r²SCAN+rVV10 gives Ga2GeAt6 (R3) an average volume per atom of 40.5 A^3/atom.
r2SCAN predicts that La4MgFe (F-43m) has an average volume per atom of 30.9 A^3/atom.
r²SCAN+U+rVV10 gives BaMnCl6 (C2/c) an average volume per atom of 26.4 A^3/atom.
r2SCAN gives ZrTa5 (Cmmm) an average volume per atom of 18.7 A^3/atom.
r2SCAN predicts that Sc2NbZn6 (P6/mmm) has an average volume per atom of 16.3 A^3/atom.
r²SCAN+rVV10 gives C10H18O5 (C2) an average volume per atom of 7.8 A^3/atom.
r2SCAN predicts that SrAg2F6 (Cmcm) has an average volume per atom of 16.0 A^3/atom.
r2SCAN gives SrMnOS (Pnma) an average volume per atom of 20.1 A^3/atom.
r2SCAN predicts that Sc2Co5SnSi2 (P4/mbm) has an average volume per atom of 13.8 A^3/atom.
r2SCAN gives LiRuIrSi (F-43m) an average volume per atom of 12.0 A^3/atom.
r2SCAN gives Y2CP (P1) an average volume per atom of 19.0 A^3/atom.
r2SCAN gives CeOs2Si2 (I4/mmm) an average volume per atom of 17.2 A^3/atom.
r2SCAN gives La3Y2TaN6 (C2/m) an average volume per atom of 15.2 A^3/atom.
r2SCAN predicts that CeNiRhAs2 (P4/nmm) has an average volume per atom of 17.6 A^3/atom.
r2SCAN gives Hf3O3N2 (Cmc2_1) an average volume per atom of 14.0 A^3/atom.
r²SCAN+U+rVV10 gives C14H28CoN2O12 (P-1) an average volume per atom of 8.4 A^3/atom.
r2SCAN gives RhTi3Te6 (R-3) an average volume per atom of 24.5 A^3/atom.
r²SCAN+rVV10 gives InTe2 (Cmcm) an average volume per atom of 30.8 A^3/atom.
r2SCAN predicts that ScVO4 (P2/c) has an average volume per atom of 10.2 A^3/atom. In the lab, ScVO4 (I41/amd) shows a volume of 11.79 Å³/atom (296 K, diffraction).
r²SCAN+rVV10 gives CaLaTe2 (R-3m) an average volume per atom of 32.7 A^3/atom.
r2SCAN gives NbCoB3 (Cmcm) an average volume per atom of 8.7 A^3/atom.
r²SCAN+rVV10 predicts that La8SiTe4S3 (R-3m) has an average volume per atom of 30.0 A^3/atom.
r²SCAN+rVV10 gives TaBr2Cl2 (Immm) an average volume per atom of 26.6 A^3/atom.
r2SCAN predicts that NaPuO(AsO4) (C2/c) has an average volume per atom of 15.2 A^3/atom.